DFT results

compound; symmetry; system; method; remark; result; experiment
clausthalite (PbSe); -; uniaxial strain ∥ [001]: +3%; SCAN; -; "hole effective mass mh* harmonically averaged over directions 0.132 m₀; strain energy 9.481 meV per atom; σ (uniaxial, tension positive) 3.260 GPa"; unstrained PbSe (Fm-3m): hole mass = 0.34 m_e (300 K)
Mg2Zn; Fm-3m; -; LDA; -; "density of states within about 0.2 eV of the Fermi energy 0.469 states/eV per atom; mean Fermi speed 9.277 10⁵ m/s; direction-averaged Drude plasma frequency 7.510 eV; (ρλ)_avg over directions 8.955 10⁻¹⁶ Ω m²"; -
rock-salt YAs; Fm-3m; biaxially strained by -3% in the (001) plane; r2SCAN; -; V/N 23.5 Å³/atom; unstrained YAs (Fm-3m): volume = 24.21 Å³/atom (diffraction)
TiWRuAl; F-43m; -; PET-OMAD-S (machine-learned potential); without LO-TO splitting; top zone-centre optical mode 331 cm⁻¹; -
cubic Ba1 F2; Fm-3m; using the PbF2 cell parameters; PBEsol; -; computed band gap 7.30 eV; unstrained Ba1 F2 (Fm-3m): band gap = 10.5 eV
K2S; Fm-3m; -; PET-OMAD-S (machine-learned potential); -; "G_Hill 10.64 GPa; polycrystalline Young's modulus (Hill) 26.96 GPa; second-order elastic constant C11 35.65 GPa; second-order elastic constant C12 11.15 GPa; second-order elastic constant C44 9.68 GPa; highest phonon frequency at q = 0 for the cell used in the calculation 186.3 cm⁻¹"; -
zinc-blende GaAs; -; biaxially strained by -1.5% in the (111) plane; PET-OMat-S (machine-learned potential); -; V/N 23.3 Å³/atom; unstrained GaAs (F-43m): volume = 22.59 Å³/atom (diffraction)
Hf2Ni2SnGe; P-4m2; -; PBEsol; -; "S-wave velocity of the polycrystalline material 2.852 km s⁻¹; ΘD (elastic) 365.1 K"; -
trigonal Al2 Rh1 Ti1; P3m1; -; PBEsol; -; "density of states within about 0.2 eV of the Fermi energy 0.954 states/eV per atom; mean Fermi speed 2.081 10⁵ m/s; G_Hill 59.64 GPa; polycrystalline Young's modulus (Hill) 154.3 GPa; second-order elastic constant C11 181.4 GPa; second-order elastic constant C12 67.15 GPa"; -
tetragonal Cu2 Pt1 Rh1; I4/mmm; -; PBEsol; -; E_f 0.03 eV per atom; -
Be; P63/mmc; -; PBE; -; "density of states within about 0.2 eV of the Fermi energy 0.060 states/eV per atom; direction-averaged Drude plasma frequency 5.595 eV; intraband plasma energy for polarisation parallel to the basal plane 5.989 eV; ωp ∥ c 4.709 eV; (ρλ)_avg over directions 19.81 10⁻¹⁶ Ω m²; ρλ figure of merit for basal-plane transport 17.74 10⁻¹⁶ Ω m²"; -
rock-salt PbS; -; biaxially strained by +2.4% in the (001) plane; r2SCAN; -; V/N 27.8 Å³/atom; unstrained PbS (Fm-3m): volume = 25.86 Å³/atom (120 K, diffraction)
K2PdBr4; P4/mmm; +1% uniaxial strain along [001]; PBEsol; without LO-TO splitting; top zone-centre optical mode 259 cm⁻¹; unstrained K2PdBr4 (P4/mmm): highest zone-centre phonon = 260 cm⁻¹ (vibrational spectroscopy)
antifluorite Na2Se; Fm-3m; +3% uniaxial strain along [001]; rSCAN; -; V/N 26.4 Å³/atom; unstrained Na2Se (Fm-3m): volume = 26.31 Å³/atom (diffraction)
trigonal C1 Hf1 N2 Zr2; P-3m1; -; PBEsol; without LO-TO splitting; top zone-centre optical mode 596 cm⁻¹; -
NaCl-type SnAs; -; -; r2SCAN; -; resistivity ρ at 300 K 9.4 μΩ·cm; resistivity = 50 μΩ cm (298 K)
cubic Br1 I3 Rb4; Pm-3m; -; PET-OMAD-S (machine-learned potential); -; "S-wave velocity of the polycrystalline material 1.210 km s⁻¹; ΘD (elastic) 111.6 K"; -
KF; Fm-3m; +2% biaxial strain in the (001) plane; PBEsol+D3; -; V/N 18.9 Å³/atom; unstrained KF (Fm-3m): volume = 19.11 Å³/atom (diffraction)
tetragonal C2 Hf1 Nb1; P4/mmm; -; PET-MAD-S 1.6 (machine-learned potential); -; "second-order elastic constant C44 139.2 GPa; Poisson's ratio from the Hill-averaged bulk and shear moduli 0.215; polycrystalline longitudinal elastic wave velocity vl 6.846 km s⁻¹; S-wave velocity of the polycrystalline material 4.127 km s⁻¹; ΘD (elastic) 597.6 K"; -
TaAlRu2; P4/mmm; -; PBEsol; -; "lowest ω_opt(Γ) (< 0 if imaginary) 138.0 cm⁻¹; phonon contribution to the basal-plane electrical resistivity at 300 K 8.183 μΩ·cm; phonon-limited resistivity along the c axis at 300 K 25.34 μΩ·cm; λe-ph 0.187; mean free path of electrons at 300 K 34.23 nm"; -
T2-MgAl2C2; P-3m1; uniaxial strain ∥ [11-20]: -1%; HSE06@PBE; -; computed band gap 2.46 eV; -
zinc-blende BP; F-43m; uniaxial strain ∥ [111]: -2.4%; PBEsol; -; "lattice constant a 4.492 Å; density ρ 3.063 g/cm^3; average nearest-neighbor distance 1.925 Å; distance from boron to the closest atom in its first coordination shell 1.925 Å; distance from B to its farthest first-shell neighbor 1.952 Å; average lateral strain 0.250 %"; "unstrained BP (F-43m): a = 4.538 Å (diffraction); unstrained BP (cubic, F-43m): density = 2.97 g/cm³ (theoretical density)"
tetragonal Si2 Ta1 Ti1; P4/mmm; -; RPBE; -; "density of states within about 0.2 eV of the Fermi energy 0.577 states/eV per atom; mean Fermi speed 4.212 10⁵ m/s"; -
tetragonal B2 N1 P1; P-4m2; uniaxial strain ∥ [001]: -0.5%; r2SCAN; -; computed Eg^dir 0.684 eV; -
rhombohedral B1 In1 P1 Sb1; R3m; biaxially strained by -1.5% in the (0001) plane; optB88-vdW; -; V/N 22.4 Å³/atom; -
Ir3Pt; P-6m2; -; PBEsol; -; V/N 14.4 Å³/atom; -
tetragonal CsO2; -; -; r²SCAN+SOC; -; "density of states within about 0.2 eV of the Fermi energy 2.172 states/eV per atom; mean Fermi speed 0.886 10⁵ m/s"; -
tetragonal Pb2 S1 Se1; P4/mmm; -; PBEsol; -; "S-wave velocity of the polycrystalline material 1.953 km s⁻¹; ΘD (elastic) 215.3 K"; -
B2 CaCd; -; -; r2SCAN; -; "density of states within about 0.2 eV of the Fermi energy 0.599 states/eV per atom; mean Fermi speed 7.876 10⁵ m/s; G_Hill 21.14 GPa; polycrystalline Young's modulus (Hill) 52.71 GPa; second-order elastic constant C11 49.67 GPa; second-order elastic constant C12 27.26 GPa"; -
rock-salt SrTe; -; at 2 GPa; PBEsol; -; "lattice constant a 6.504 Å; density ρ 5.196 g/cm^3; average nearest-neighbor distance 3.252 Å; distance from strontium to the closest atom in its first coordination shell 3.252 Å; distance from Sr to its farthest first-shell neighbor 3.252 Å; volumetric strain -4.922 %"; "SrTe (NaCl type, Fm-3m) at ambient pressure: a = 6.66 Å (298 K); SrTe (rock-salt, Fm-3m) at ambient pressure: density = 4.83 g/cm³"
graphite (C); P63/mmc; at 8 GPa; HSEsol; -; computed band gap 0.00 eV; C (graphite, P63/mmc) at ambient pressure: band gap = 0.0 eV (0 K)
antifluorite Li2Te; Fm-3m; -; PBEsol; -; average electron effective mass 0.34 m₀; -